Simulation summary

When a nanosheet of AsTaSe₄ is calculated with GGA-PBE (remark: doubtful), the work function φ is 5.2 eV.
We ran GGA-PBEsol on ordered GeSe₀.₄Te₀.₆ in R-3m (remark: doubtful: the gap is so narrow that the bands may be crossed or inverted) and found that its calculated lowest direct band-gap energy E_dir is 0.140 eV.
When B2 rubidium iodide (-2% equibiaxial strain in (001)) is calculated with RPBE, the cell volume per atom is 49 A^3/atom. In the lab, unstrained RbI (Fm-3m) shows a volume of 49.21 Å³/atom (diffraction).
We ran TPSS on Mn₃AlC in Pm-3m (alternating spin-up and spin-down (111) planes) and found that its calculated band gap is 0.0 eV.
We ran revTPSS on InAlSb2 in R3m and found that its calculated band gap is 0.7 eV.
When alpha-molybdenum disilicide in I4/mmm is calculated with PET-MAD-S 1.6 (machine-learned potential), the lowest zone-center optical phonon frequency (negative if imaginary) is 270.0 cm-1.
We ran GGA-PBEsol on titanium nitride fluoride in F-43m (lattice fixed to that of ZrNF) and found that its calculated lowest direct band-gap energy E_dir is 1.954 eV.
When Mg₃CTe in Pm-3m (-1.6% equibiaxial strain in (001)) is calculated with PBEsol+D3(BJ), the energy relative to the unstrained structure is 4.854 meV per atom and the ⟨σ∥⟩ (tension positive) is -2.907 GPa.
When Ba₂ZrTiO₆ in P4/mmm (-1.2% uniaxial deformation along [100]) is calculated with DFT-LDA, the energy relative to the unstrained structure is 1.812 meV per atom and the axial stress under uniaxial loading (tensile positive) is -3.443 GPa.
We ran GGA-PBE on H₄AsF in P6₃mc (remark: doubtful) and found that its cell volume per atom is 26 A^3/atom.
When Na₂NiP₂O₇ in C2/c is calculated with PBE+U, the cell volume per atom is 13 A^3/atom.
When a nanosheet of Sb₃GaSe₄Te₂ (+1.5% equibiaxial in-plane strain) is calculated with RPBE+D3 (remark: doubtful), the ionization energy is 4.8 eV.
When ordered Sc₀.₅Al₀.₅N in P4/mmm (-1% uniaxial deformation along [100]) is calculated with PET-OMat-S (machine-learned potential), the cell volume per atom is 10 A^3/atom.
We ran PET-OMat-S (machine-learned potential) on In₃As₂Sb in P3m1 and found that its cell volume per atom is 32 A^3/atom.
When CuBiH₄ in Cmmm (at a pressure of 4 GPa) is calculated with rev-vdW-DF2, the d_max from Cu to its first coordination shell is 1.788 angstrom and the volumetric change is -6.258 %.
We ran r2SCAN meta-GGA on PbSi₅C₃Ge₃ in P3m1 (at a pressure of 16 GPa) (remark: doubtful) and found that its electronic DOS in a window of about ±0.4 eV centered on the Fermi energy is 0.241 states/eV per atom.
When CrAu₄ in I4/m is calculated with GGA-PBE, the calculated band gap is 0.0 eV.
When monoclinic gallium oxide ((100) in-plane biaxial strain of +3%, no out-of-plane cell relaxation) is calculated with PBE+D3(BJ), the calculated lowest direct band-gap energy E_dir is 1.793 eV. Measurements on unstrained Ga2O3 (β, C2/m) find a smallest direct gap of 4.9 eV (ARPES).
When CdZnSeTe in R3m is calculated with PBE0@PBE, the calculated lowest direct band-gap energy E_dir is 2.253 eV.
When hexagonal boron nitride is calculated with DFT-LDA (remark: doubtful), the hole effective mass (harmonic mean over directions) is 0.900 mₑ.
We ran PBE+U on FeCoC₂O₆ in R-3 ((0001) in-plane biaxial strain of -2.4%, no out-of-plane cell relaxation) and found that its calculated band gap is 0.0 eV.
When KNbH₃ in Pm-3m is calculated with r2SCAN meta-GGA (remark: doubtful: it includes the strain energy of another functional's geometry), the formation energy per atom is 0.2 eV per atom.
We ran MACE-MPA-0 (machine-learned potential) on GST124 in I-4m2 (remark: doubtful: it includes the strain energy of another functional's geometry) and found that its energy per atom referenced to the R-3m structure is -22.82 meV per atom.
When ST12 germanium is calculated with GFN1-xTB (tight binding), the arithmetic mean of the Voigt and Reuss shear moduli is 38.20 GPa, the Hill Young's modulus EH is 94.24 GPa, the energy per atom referenced to the P63/mmc structure is 145.6 meV per atom, the Voigt-Reuss-Hill Poisson ratio ν_VRH is 0.234 and the theoretical Vickers hardness (Hv, empirical model) is 5.768 GPa. In the lab, Ge (Fd-3m) shows a Young's modulus of 138 GPa. In the lab, Ge (diamond cubic, Fd-3m) shows a Poisson's ratio of 0.278 (125 to 375 K). In the lab, Ge (diamond, Fd-3m) shows a shear modulus of 56.6 GPa (isotropic polycrystal average) and a Knoop hardness of 780 kgf/mm² (300 K).
We ran GGA-PBE on ordered In₀.₂₅Al₀.₇₅As in R3m (-0.8% equibiaxial strain in (0001)) and found that its cell volume per atom is 25 A^3/atom.
When Sn4S5Se3 in Cm is calculated with DFT-LDA, the calculated band gap is 0.4 eV. Experiment gives SnS1.25Se0.75 (alloy, P-3m1) an optical gap of 1.71 eV (300 K, piezoreflectance).
We ran vdW-DF on TiWO₅ in Amm2 (-1.5% equibiaxial strain in (100)) and found that its calculated band gap is 0.0 eV.
We ran PET-OMat-S (machine-learned potential) on Li2CdZnP2 in R3m (-3% uniaxial strain along [1-100]) and found that its cell volume per atom is 17 A^3/atom.
We ran GGA-PBEsol on CaPd₂As₂ in I4/mmm (+1% equibiaxial strain in (001)) and found that its lowest zone-center optical phonon frequency (negative if imaginary) is 27.67 cm-1.
We ran DFT-LDA on zinc-blende vanadium nitride and found that its cell volume per atom is 10 A^3/atom. Experiment gives VN (Fm-3m) a volume of 8.79 Å³/atom (diffraction).
When Pt3Zn3Sn2 in Pmm2 is calculated with PET-MAD-S 1.6 (machine-learned potential) (remark: without LO-TO splitting), the top zone-centre optical mode is 245 cm-1.
We ran HSE06@PBE on SnGe₂SiO₈ in P3 (at a pressure of 15 GPa) and found that its calculated band gap is 5.0 eV.